DFT results

When tetragonal Ta2ZnO6 in P42/nmc is calculated with r2SCANh, of the electrons alone, at long wavelengths, the Δn is 0.074 and the n is 2.217.
We ran phonons at Γ and the response to a field (r2SCAN+rVV10) on monoclinic Al2In2GeTe4 in C2 (temperature: 600, carriers: electrons, doping: 19) and found that its static dielectric constant used in AMSET is 11.8 and its ħω_po is 22 meV.
We ran r2SCAN+U on rhombohedral V4Cu3AgO12 in R3 and found that its ρ is 5.92 g cm⁻³ and its N(EF) is 0.074 per eV per atom.
When cubic Bi4Ba3O12 in Im-3m is calculated with DFT (r2SCAN), the width of the transparency window above the lowest plasmon is 0.23 eV, the bandwidth of hyperbolic dispersion is 0.00 eV, the chroma is 9, the color coordinate L* is 36, the a* is -3 and the b* color value (+ yellow, − blue) is -8.
When cubic GaV6As in Pm-3 is calculated with r2SCAN+rVV10, the ρ is 7.11 g cm⁻³, the energy above the lowest-energy combination of other phases is 23 meV/atom, the atomization energy per atom is 4.84 eV/atom and the N(EF) is 1.27 per eV per atom.
When trigonal AlBiLuTe3 in P-3m1 is calculated with optB88-vdW, the formation enthalpy is -0.72 eV/atom.
When cubic IrTaGe in F-43m is calculated with r2SCAN+rVV10, the modulus of rigidity (G) is 87 GPa and the E is 230 GPa.
When tetragonal RhSr2O4 in I41/acd is calculated with r2SCAN, with independent particles, the thin-film extinction coefficient (k) at λ = 365 nm is 0.73 and the film n at 365 nm is 2.10.
When bixbyite In2O3 is calculated with r2SCAN+rVV10, the bulk modulus K is 174 GPa. Measurements on In2O3 (Ia-3) find a bulk modulus of 184 GPa (powder, synchrotron XRD in diamond anvil cell at room temperature).
When Y2NBrF in P-3m1 is calculated with rev-vdW-DF2, the volume is 18.1 A^3/atom.
When CrWO4 in Cmmm is calculated with r2SCAN+U, the E(lowest non-FM order) − E(FM) is 3 meV per magnetic atom.
We ran Boltzmann equation in PET-MAD, on a structure that the potential relaxed and DFT didn't on trigonal La9AgSi6O26 in P3 (temperature: 300) and found that its mean LTC at 300 K (phonon Boltzmann equation, machine-learned force field) is 1.05 W m-1 K-1, its lattice thermal conductivity along the most conductive direction at 300 K from the Boltzmann transport equation with a machine-learned potential is 1.25 W m-1 K-1, its lattice contribution to the thermal conductivity at 300 K, minimized over direction (Boltzmann equation, ML interatomic potential) is 0.95 W m-1 K-1, its anisotropy factor κ_lat(max)/κ_lat(min) at T = 300 K from the BTE with MLIP force constants is 1.32, its directionally averaged lattice thermal conductivity κL of the isotopically pure crystal at 300 K from the phonon BTE with an ML potential is 1.05 W m-1 K-1 and its phonon ⟨Γ/ω⟩ at 300 K (MLIP, BTE) is 4.35 %.
We ran DFT (r2SCAN) on Mn2Fe3Ni3 in P4/mmm and found that its largest atomic magnetic moment is 3.75 μB, its magnetization is 2.29 T, its magnitude of the spin polarisation P at the Fermi energy is 52 % and its E(lowest non-FM order) − E(FM) is 38 meV per magnetic atom.
When orthorhombic YLa2 in Cmcm is calculated with DFT (PBEsol), the ρ is 6.16 g cm⁻³, the energy above the lowest-energy combination of other phases is -2 meV/atom and the N(EF) is 1.34 per eV per atom.
When orthorhombic Ir2LaB2 in Fddd is calculated with SCAN, the volume is 15.1 A^3/atom.
When tetragonal Al2AcLaO6 in P4/mmm (temperature: 300) is calculated with Boltzmann equation in PET-MAD, on a structure that the potential relaxed and DFT didn't, the mean LTC at 300 K (phonon Boltzmann equation, machine-learned force field) is 12.04 W m-1 K-1, the lattice thermal conductivity along the most conductive direction at 300 K from the Boltzmann transport equation with a machine-learned potential is 12.37 W m-1 K-1, the lattice contribution to the thermal conductivity at 300 K, minimized over direction (Boltzmann equation, ML interatomic potential) is 11.88 W m-1 K-1, the anisotropy factor κ_lat(max)/κ_lat(min) at T = 300 K from the BTE with MLIP force constants is 1.04, the directionally averaged lattice thermal conductivity κL of the isotopically pure crystal at 300 K from the phonon BTE with an ML potential is 12.06 W m-1 K-1 and the phonon ⟨Γ/ω⟩ at 300 K (MLIP, BTE) is 1.90 %.
We ran r2SCAN, for the best-conducting or the mean polarisation on La2Bi2O7 in Fd-3m and found that its lowest plasmon resonance energy (max-conductivity or avg. polarization) is 0.91 eV.
When the (100) surface of As2Se2O7 in Imm2 is calculated with r2SCAN+rVV10, the ionization potential (IP) is 5.64 eV.
We ran Boltzmann equation in r2SCAN+rVV10, with W's mass set to 96 on trigonal MoW2S6 in P3m1 (temperature: 300, mass of: W, mass: 96.0) and found that its wave-like tunneling fraction of the lattice thermal conductivity at 300 K from the Boltzmann transport equation in r2SCAN with the mass of one element altered is 0.09 %, its four-phonon contribution to the total scattering rate of heat-carrying phonons at 300 K with one element's mass modified (BTE, r2SCAN) is 1.9 %, its mean free path Λ50 at which the normalized cumulative κ_lat reaches 0.5 (r²SCAN BTE, one element's mass modified, T = 300 K) is 187.8 nm, its a-axis lattice thermal conductivity κ_lat at 300 K with mass substitution on one element (r2SCAN, phonon BTE) is 120.91 W m-1 K-1, its b-axis lattice thermal conductivity at 300 K (BTE, r2SCAN) with the atomic mass of one element changed is 120.91 W m-1 K-1 and its c-axis lattice thermal conductivity at 300 K from the Boltzmann transport equation in r2SCAN with the atomic mass of one element altered is 1.97 W m-1 K-1.
We ran PBEsol, with HSE06's band energies on tetragonal SiAs4S4 in I-4 (carriers: holes) and found that its acoustic scattering fraction of the p-type resistivity ρac/ρ (nearest 5%) is 5 % and its m*_DOS,h (HSE06 bands) is 0.87 m₀.
When trigonal ordered Mg0.5Cd0.5S in P3m1 (temperature: 300) is calculated with r2SCAN+rVV10, the lattice thermal conductivity along the c axis at 300 K (BTE, r2SCAN) is 3.13 W m-1 K-1.
We ran DFT (r2SCAN) on cubic TaTi3N4 in Pm-3m and found that its formation enthalpy is -1.73 eV/atom.
We ran DFT (PBEsol) on hexagonal MgSc3Y4 in P-6m2 and found that its formation enthalpy is 0.07 eV/atom.
When rhombohedral BiFeO3 in R3c is calculated with PBEsol+U, the max. k_t² is 22.3 %, the maximum longitudinal piezoelectric strain coefficient is 48.0 pC/N, the maximum longitudinal piezoelectric stress coefficient is 4.01 C/m², the highest e31,f of a substrate-clamped film is 3.61 C/m², the maximum longitudinal piezoelectric voltage coefficient is 82.3 mV m/N and the largest ratio of the squared effective piezoelectric coefficient e31,f to the absolute permittivity is 20.9 GPa.
We ran Boltzmann equation in r2SCAN on chalcopyrite BeSiN2 (temperature: 300) and found that its average lattice thermal conductivity at 300 K (r2SCAN) is 179.2 W m-1 K-1, its lowest directional κL at 300 K (r2SCAN, phonon BTE) is 166.44 W m-1 K-1, its ratio of largest to smallest principal lattice thermal conductivity at 300 K from the phonon Boltzmann equation at the r²SCAN level is 1.23, its average relative linewidth ⟨Γ/ω⟩ at 300 K from the r2SCAN phonon Boltzmann equation is 0.14 % and its proportion of κL due to wave-like phonon tunnelling at 300 K (Boltzmann equation, r2SCAN) is 0.35 %.
When the (101) surface of TaNbFeOsSb2 in Pmm2 (no spin) is calculated with DFT (r2SCAN) (remark: may be polar), the surface energy γ is 2.02 J/m^2.
We ran r2SCAN+U on hexagonal Ca4Mn3O15B3C in P63 and found that its net magnetization is 0.46 μ_B/atom.
When tetragonal Al2ZnGeSb4 in I-42m (temperature: 300) is calculated with Boltzmann equation in r2SCAN, the average κL at 300 K (BTE, r2SCAN) is 26.46 W m-1 K-1, the lowest directional κL at 300 K (r2SCAN, phonon BTE) is 26.35 W m-1 K-1, the ratio of largest to smallest principal lattice thermal conductivity at 300 K from the phonon Boltzmann equation at the r²SCAN level is 1.01, the average relative linewidth ⟨Γ/ω⟩ at 300 K from the r2SCAN phonon Boltzmann equation is 0.50 % and the proportion of κL due to wave-like phonon tunnelling at 300 K (Boltzmann equation, r2SCAN) is 0.30 %.
When trigonal PoSe2 in P-3m1 is calculated with optB86b-vdW, the computed VBM–CBM gap is 0.15 eV.
We ran r2SCAN+U on the rhombohedral NiSnB2O6 (11-26) surface in R-3 and found that its surface energy γ is 1.29 J/m^2.
When 211 MAX phase AlV2C is calculated with DFT (PBEsol), the 300 K nanowire resistivity for a square cross section 8 nm on a side is 21.0 μΩ·cm.
We ran DFT (r2SCAN) on Ba2Al6SnTe12 in P4/n and found that its volume is 35.2 A^3/atom.